Calculated properties

PET-OMat-S (machine-learned potential) predicts that PbGeSi14 [P-4m2] (remark: without LO-TO splitting) has an ω_max(Γ) of 481 cm^-1.

WC predicts that Na2MgSn [P63/mmc] (uniaxial strain ∥ [0001]: +2%) (remark: without LO-TO splitting) has an ω_max(Γ) of 248 cm^-1.

DFT-PBE gives tin dioxide (SnO2) [P3221] (remark: without LO-TO splitting) an ω_max(Γ) of 753 cm^-1. Experimentally, SnO2 (rutile, P42/mnm) has a highest zone-centre phonon of 782 cm⁻¹ (single crystal, B2g, Raman active).

DFT-PBE predicts that CsNaCl2 [R-3m] (+1.5% biaxial strain in the (0001) plane) (remark: without LO-TO splitting) has an ω_max(Γ) of 150 cm^-1.

rVV10 predicts that AlBNP [P-6m2] (remark: doubtful: it relaxed to a cell whose proportions differ from the given one's by over 8%; without LO-TO splitting) has an ω_max(Γ) of 1003 cm^-1.

DFT-r2SCAN predicts that RuNiSi2 [P21] (biaxially strained by +1.6% in the (100) plane) (remark: without LO-TO splitting) has an ω_max(Γ) of 433 cm^-1.

DFT-PBE predicts that C11b niobium disilicide [I4/mmm] (biaxially strained by +0.5% in the (001) plane) (remark: without LO-TO splitting) has an ω_max(Γ) of 331 cm^-1.

DFT-PBE predicts that cubic strontium hafnate (remark: without LO-TO splitting) has an ω_max(Γ) of 567 cm^-1.

SevenNet-l3i5 (machine-learned potential) gives ZrHf3Si8 [C222] (remark: without LO-TO splitting) an ω_max(Γ) of 354 cm^-1.

non-SCC DFTB (tight binding) predicts that β-silicon nitride [P63/m] (remark: without LO-TO splitting) has an ω_max(Γ) of 1150 cm^-1. As measured, Si3N4 (P63/m) has a highest zone-centre phonon of 1045 cm⁻¹ (beta, ceramic, 300 K, micro-Raman).

DFT-PBE gives BaAg2ZrTe4 [Cmm2] (+3% [100] uniaxial strain, lateral dimensions fixed) (remark: without LO-TO splitting) an ω_max(Γ) of 227 cm^-1.

DFT (LDA) predicts that RbVMnO6 [Imma] (remark: without LO-TO splitting) has an ω_max(Γ) of 843 cm^-1.

PET-OMat-S (machine-learned potential) predicts that CoAlNi2 [R3m] (remark: without LO-TO splitting) has an ω_max(Γ) of 357 cm^-1.

DFT-r2SCAN predicts that LaAg2 [P6/mmm] (with the lattice vectors of LaZn2) (remark: without LO-TO splitting) has an ω_max(Γ) of 192 cm^-1.

GFN1-xTB (tight binding) gives InGaPAs [P-4m2] (-3.6% biaxial strain in the (110) plane, other dimensions held) (remark: without LO-TO splitting) an ω_max(Γ) of 400 cm^-1.

PET-OMAD-S (machine-learned potential) predicts that LiPd2Cu [Fm-3m] (with the lattice vectors of LiPd2Ge) (remark: without LO-TO splitting) has an ω_max(Γ) of 370 cm^-1.